Calculated properties

[r²SCAN-L] GeTiZr (I4/mmm), on the lattice of TiVGe: DOS within ~0.2 eV of EF = 0.467 states/eV per atom
[DFT (PBEsol)] MgRb2Se4Zn2 (C2/m): average high-frequency dielectric constant = 5.407, direction-averaged n(0) = 2.325
[DFT (PBEsol)] Ga4PSb3 (P-4m2): heat of formation = -0.14 eV atom⁻¹
[DFT (r2SCAN)] gamma-CuI (F-43m): volume per atom = 27.3 Å³/atom [measured: volume = 27.74 Å³/atom (diffraction)]
[DFT (r2SCAN)] CsS3Si (P-1), +1.5% uniaxial strain along [100]: static dielectric constant = 8.1
[hybrid DFT (HSE06)] Cl4InK2Tl (P2/m): calculated lowest direct bandgap = 4.023 eV
[DFT (r2SCAN)] CNb2Pb (P63/mmc): heat of formation = -0.39 eV atom⁻¹
[SCAN0] FLuSe (P4/nmm), on the lattice of LaSeF: calculated energy band gap = 3.47 eV
[WC] Sn5Ge2Si3 (Imm2), -0.8% biaxial strain in the (100) plane: DOS within ~0.2 eV of EF = 0.111 states/eV per atom
[M05-2X] 2H-SZn: calculated lowest direct bandgap = 5.797 eV [measured: band gap = 3.91 eV (2H, 2 K, gap at Gamma)]
[HISS] InLi2Pd (F-43m): DOS within ~0.2 eV of EF = 0.306 states/eV per atom, mean Fermi speed = 10.99 10⁵ m/s
[DFT (r2SCAN)] BiBr6Fr (R-3), +1.5% biaxial strain in the (11-20) plane: volume per atom = 38.2 Å³/atom
[SevenNet-0 (machine-learned potential)] CaLaCu2As2 (P-3m1): min. optical phonon freq. at Γ (imag. as negative) = 59.01 cm^-1
[DFT (r2SCAN)] ClFO6Sc2Se2 (Pm): cell length a = 4.927 angstrom, unit cell dimension b = 6.613 angstrom, unit cell dimension c = 6.216 angstrom, volumetric mass density = 3.294 g/cm³, nearest-neighbor distance averaged over all atoms = 1.827 angstrom, lattice parameter β (conventional cell) = 97.51 °
[HSE06+BSE] BeFH (I212121), -3% biaxial strain in the (100) plane, other dimensions held: Eb (lowest direct exciton) = 1.678 eV, E_opt (first bright exciton) = 6.478 eV, n(589 nm) with excitonic effects = 1.580
[SevenNet-0 (machine-learned potential)] B2InSZr4 (P-6m2) (remark: without LO-TO splitting): highest Γ-point phonon frequency = 438 cm^-1